First-principles data

Formula & Space group & System & observed & Theory & Remark & Result \\
\hline
Y₃Pt₂Ni & - & slab cut parallel to the (110) plane, around 12 Å thick, {110} surface in the parent cubic setting, substitutional Co on the outermost Pt sites & - & HSE & - & N(E) within ~0.2 eV of EF 0.627 states/eV per atom \\
KAuTe2 & P4/mbm & (100) surface, 4.0 Å film & - & HSE & - & surface energy γ 0.13 J/m² \\
Ag₃CuIn & Pnma & (100) face, t_film = 3.5 Å & - & r²SCAN+D3(BJ)-ATM & - & vacuum work function 4.18 eV \\
WMoS₄ & Pc & - & WMoS4 (alloy, P63/mmc): band gap 1.4 eV (photoluminescence at ambient conditions) & HSEsol & - & computed bandgap 1.59 eV \\
Cu₃Sn₂Bi & P6₃/mmc & (10-10) face, t_film = 10.9 Å & - & r²SCAN+SOC & doubtful: it includes the strain energy of another functional's geometry & surface energy γ 0.60 J/m² \\
WAgCu & - & slab cut parallel to the (100) plane, t ≈ 11 Å, outermost Ag atoms replaced with Ru & - & HSE & - & computed bandgap 0.00 eV \\
Ir₅RhAl₆ & Cmmm & (010) face, t_film = 6.3 Å & - & HISS & - & computed bandgap 0.00 eV \\
Cs₄Se₂TeS₃ & P1 & - & - & r²SCAN & - & mean atomic volume 38.5 Å³ per atom \\
KIrTe₂ & C2/m & - & - & GGA-PBEsol & - & mean atomic volume 27.8 Å³ per atom \\
Ca₂NbNi₃As₄ & C222 & point defect Pb(As) (site 3 of 3), substituted fraction x = 1/12 & - & TM & doubtful: it includes the strain energy of another functional's geometry & ΔE_sub 2.16 eV \\
NpRh₂Ge₂ & I4/mmm & - & - & GGA-PBEsol & - & cell length a 4.048 Å; cell parameter along the c axis 10.43 Å; ρ_calc 11.43 g/cm^3; mean distance to the closest neighbouring atom 2.573 Å; shortest interatomic contact 2.435 Å \\
In3Se4 & - & neutral Se vacancy (6-fold site) in a sheet, 28-atom cell, In-rich & - & GGA-PBEsol & - & formation enthalpy 1.11 eV \\